Calculated properties

| formula | space group | case | theory | remark | result | measured |
|---|---|---|---|---|---|---|
| ScAgGa | No. 71 | (100)-oriented surface, 4.5 Å film | HISS | - | WF 4.1 eV | - |
| TaMo<sub>8</sub> | No. 139 | (110)-oriented surface, 13.3 Å film | HISS | doubtful: it includes the strain energy of another functional's geometry | γ<sub>surf</sub> 3.5 J m⁻² | - |
| TaV<sub>5</sub>C<sub>6</sub> | No. 12 | neutral vanadium vacancy (Vac<sub>V</sub>) (site 3 of 3), 36-atom cell | HISS | - | mean density of states in a window of roughly ±0.4 eV centred on E<sub>F</sub> 0.317 states/eV per atom | - |
| La<sub>5</sub>Zn<sub>4</sub>Al | No. 123 | (110)-oriented surface, 10.4 Å film | r2SCAN | - | WF 2.9 eV | - |
| PdGe<sub>3</sub>P<sub>2</sub> | No. 1 | - | r²SCAN+D3(BJ)-ATM | - | volume 18 A^3/atom | - |
| ScTiSi | No. 129 | vanadium on the titanium site, 1 in 8 | HSE06 | - | mean density of states in a window of roughly ±0.4 eV centred on E<sub>F</sub> 0.483 states/eV per atom | - |
| Pt2CoNiGa2 | P-1 | - | PBEsol | - | mean density of states in a window of roughly ±0.4 eV centred on E<sub>F</sub> 0.668 states/eV per atom; spin polarisation of the electronic states near the Fermi level -43.03 %; maximum site-projected spin moment 1.254 Bohr magnetons; PtNiGa–PtCoGa mixing energy (C2/m endmembers as reference) 6.196 meV atom⁻¹ | - |
| MgTe | F-43m | Si substituting for Te, 1 in 16 | optPBE-vdW | - | theoretical widest gap in the density of states around E<sub>F</sub> 1.601 eV; theoretical HOMO-LUMO gap 0.000 eV | undoped MgTe (F-43m): band gap = 3.5 eV (quoted in the Experimental column of Table 1) |
| Cu<sub>2</sub>CoBr<sub>4</sub> | No. 121 | (101)-oriented surface, 4.9 Å film | HSE06 | - | maximum site-projected spin moment 2.645 Bohr magnetons | - |
| Ta4Fe15NiRh4 | R3m | - | PBEsol+DMFT | - | long-time d-shell moment in the paramagnet (maximum over sites) 1.221 Bohr magnetons; instantaneous d-shell moment (maximum over sites) 2.088 Bohr magnetons | - |
| Pd<sub>2</sub>Au<sub>8</sub>Al | No. 2 | - | PBEsol | - | mean density of states in a window of roughly ±0.4 eV centred on E<sub>F</sub> 0.366 states/eV per atom | - |
| ordered Rb<sub>0.5</sub>Li<sub>0.5</sub>Cl | No. 129 | (100)-oriented surface, 11.8 Å film | HSE06 | - | valence band maximum below the vacuum level 7.3 eV | - |